Calculated properties

With PET-OMat-S (machine-learned potential), we obtain for Ga5AlN6 (space group P31m, trigonal) (under uniaxial strain of +1% in the [11-20] direction) a volume of 11.6 Å³/atom. Calculations on Ba4Ti3O10 (space group Cmce, orthorhombic) (under uniaxial strain of +2.4% in the [010] direction) with MACE-MPA-0 (machine-learned potential) yield a volume of 14.6 Å³/atom. With LDA, we obtain for yttrium orthotantalate (space group P-4m2, tetragonal) (remark: doubtful) a hole mass (harmonic mean over directions) of 1.382 m_e. With rigid-ion Morse (force field), we obtain for MgNi2O3 (space group P-3m1, trigonal) ((0001)-plane biaxial strain: -3%, cell clamped out of plane) an energy relative to the unstrained cell of 25.36 meV/atom and a mean in-plane stress, positive in tension of -15.68 GPa. Calculations on Pb2MnWO6 (space group R-3m) with PBE+U yield a volume of 14.0 Å³/atom. Calculations on zinc telluride (space group Cmcm, orthorhombic) (keeping the FeTe lattice) with TPSS yield a density of states within about 0.4 eV of the Fermi level of 0.220 states/eV per atom. With vdW-DF-cx, we obtain for MgSnSeTe (space group P4/mmm, tetragonal) a volume of 27.2 Å³/atom. Calculations on Pb2LaNbO6 (space group P4/mmm, tetragonal) with WC yield a volume of 16.0 Å³/atom. Calculations on SnSiO4 (space group R-3m) with PBE (remark: without LO-TO splitting) yield a top optical phonon of 1096 cm-1. Calculations on an isolated sheet of CoSBr with rev-vdW-DF2 (remark: doubtful: the gap is so narrow that the bands may be crossed or inverted) yield a theoretical smallest direct gap of 0.032 eV. Calculations on BaMnSb2 (space group I4/mmm) with PET-OMat-S (machine-learned potential) yield a volume of 30.5 Å³/atom. In the lab, BaMnSb2 (I4/mmm) shows a volume of 31.22 Å³/atom (diffraction). With PBE, we obtain for an isolated sheet of moly disulfide (uniaxial strain of -2% parallel to the shortest primitive vector) an electron affinity of 4.14 eV. Calculations on ScGe2SbTe5 (space group P3m1, trigonal) (-0.5% equibiaxial strain in (0001)) with rev-vdW-DF2 yield a volume of 29.0 Å³/atom. Calculations on PbCdSSe (space group Amm2) with rev-vdW-DF2 yield a density of 7.103 g/cm³, a mean distance to the nearest neighbour of 2.750 Å, a lattice constant a of 4.309 Å, a lattice constant b of 4.014 Å, a lattice constant c of 11.64 Å and a mean distance from the Cd site to its 5 nearest neighbours of 2.894 Å. Calculations on an isolated sheet of thallium monoiodide with r²SCAN yield a lattice constant a of 4.963 Å, a mean distance to the nearest neighbour of 3.293 Å, a height between the outermost atoms of 3.475 Å, a shortest distance from Tl to its first shell of neighbours of 3.293 Å and a longest distance from Tl to its first shell of neighbours of 3.514 Å. With CHGNet 0.3.0 (machine-learned potential), we obtain for MgCd3Mn4O8 (space group P3m1, trigonal) (remark: not the ground state) a volume of 15.0 Å³/atom. Calculations on TaGe (space group F-43m, cubic) with r²SCAN (remark: without LO-TO splitting) yield a top optical phonon of 245 cm-1. With PET-MAD-S 1.6 (machine-learned potential), we obtain for Hg4Te3Se (space group P-43m) a volume of 34.1 Å³/atom. With r²SCAN, we obtain for lead(II) zirconate (space group Amm2, orthorhombic) a hole mass (harmonic mean over directions) of 0.621 m_e. Calculations on ScYAlN3 (space group P3m1, trigonal) with SCAN yield a theoretical band gap of 0.69 eV. Calculations on InGaAl2AsSb3 (space group Pm, monoclinic) ([010] axis strained by +2%, remaining dimensions unchanged) with r²SCAN yield a mean distance to the nearest neighbour of 2.616 Å, a shortest distance from As to its first shell of neighbours of 2.517 Å and a longest distance from As to its first shell of neighbours of 2.597 Å. Calculations on LaIn3 (space group Pm-3m, cubic) with AM05 yield a volume of 26.3 Å³/atom. With PET-MAD-S 1.6 (machine-learned potential), we obtain for Sc2F3Cl3 (space group P-6m2, hexagonal) a volume of 15.9 Å³/atom. With WC, we obtain for GaIn2As3 (space group Cmcm, orthorhombic) (external pressure of 6 GPa) a density of states within about 0.4 eV of the Fermi level of 0.468 states/eV per atom. Calculations on GaB5N6 (space group P-62m, hexagonal) with PET-OMAD-S+D3(BJ) (machine-learned potential) yield a lowest optical phonon at the zone centre (negative if imaginary) of -101.7 cm⁻¹. With r²SCAN+rVV10, we obtain for rosiaite-type nickel(II) antimonate (space group P-31m, trigonal) a net moment of 0.22 μB/atom. Calculations on InAlP2 (space group R3m) (+1% biaxial strain in the (0001) plane) with PBE yield a mean electron mass of 0.11 m_e. With r²SCAN, we obtain for Y3ScO6 (space group R-3, rhombohedral) an energy relative to the P3m1 structure of -104.3 meV/atom. With RPBE, we obtain for Na6PBi (space group P-6m2, hexagonal) (+2.25% equibiaxial strain in (0001)) a volume of 30.3 Å³/atom. With PBEsol, we obtain for HgZn2S3 (space group P3m1, trigonal) a hole mass (harmonic mean over directions) of 0.296 m_e. With PBE, we obtain for ordered Sn0.125Si0.875 (space group P-43m, cubic) ((001)-plane biaxial strain: +1%, cell clamped out of plane) (remark: without LO-TO splitting) a top optical phonon of 461 cm-1. Calculations on Zn2AsI (space group R3m) (+2% biaxial strain in the (0001) plane, other dimensions held) with WC yield an energy relative to the unstrained cell of 7.759 meV/atom and a mean in-plane stress, positive in tension of 2.226 GPa.